Computed values

## LiCaF3 (space group Pm-3m)
GW (G0W0 from PBE) results
calculated minimum vertical band gap: 10.81 eV

## WMoIrAg (space group Pmm2)
rVV10 results
mean atomic volume: 16 Å³ per atom

## carborundum (space group P6_3/mmc)
GGA-PBEsol results
E_form: 0.4 eV/atom
experimental value: SiC (F-43m): formation enthalpy -73.1 kJ/mol (give or take 0.033, at 298 K)

## RuTi (space group Pm-3m), on the lattice of RuAl
r²SCAN results
DOS within ~0.2 eV of EF: 0.229 states/eV per atom
average Fermi velocity: 8.195 10⁵ m/s
direction-averaged ωp: 5.455 eV
⟨ρλ⟩ (orientational average): 13.43 10⁻¹⁶ Ω m²

## Pt (space group Fm-3m)
GGA-PBEsol results
remark: doubtful: the average over energy may be far from the value at the Fermi level itself, and can even change the other way
DOS within ~0.4 eV of EF: 1.486 states/eV per atom

## BaAuSF (space group P4/nmm)
LAK results
effective mass of electrons: 0.43 mₑ

## ordered ZnSe0.5Te0.5 (space group P-4m2)
GGA-PBEsol results
remark: without LO-TO splitting
highest-frequency Γ mode without LO–TO splitting: 195 cm-1

## rutile ruthenia, on the lattice of RhO2
GGA-PBEsol results
resistivity ρ at 300 K: 41 μΩ-cm
experimental value: unstrained RuO2 (rutile, P42/mnm): resistivity 35 μΩ cm (300 K)

## ordered Mg0.5Zn0.5O (space group P-6m2), +2% biaxial strain in the (0001) plane
HSE06@PBE results
calculated minimum vertical band gap: 3.779 eV
experimental value: Mg0.5Zn0.5O (alloy, P63mc): band gap 4.5 eV (film)

## calcite-type scandium orthoborate, on the lattice of InBO3
GLLB-SC results
remark: doubtful
hole effective mass mh* harmonically averaged over directions: 3.246 mₑ

## B3 zinc monoxide
GGA-PBEsol results
calculated minimum vertical band gap: 0.579 eV
experimental value: band gap 3.27 eV (zinc blende)

## CsCl-type cobalt monoaluminide, +2.25% uniaxial strain along [110]
GGA-PBEsol results
remark: without LO-TO splitting
highest-frequency Γ mode without LO–TO splitting: 349 cm-1

## fluorite-type ScH2 (space group Fm-3m)
GGA-PBEsol results
bulk elastic modulus: 103 GPa
experimental value: bulk modulus 114 GPa

## rock-salt ScAs (space group Fm-3m), at 10 GPa
GGA-PBE results
remark: without LO-TO splitting
highest-frequency Γ mode without LO–TO splitting: 281 cm-1

## PdNiSi4 (space group P4/mmm)
MACE-MPA-0 (machine-learned potential) results
mean atomic volume: 15 Å³ per atom

## MgCu2Ge (space group Fm-3m)
LDA results
mean atomic volume: 13 Å³ per atom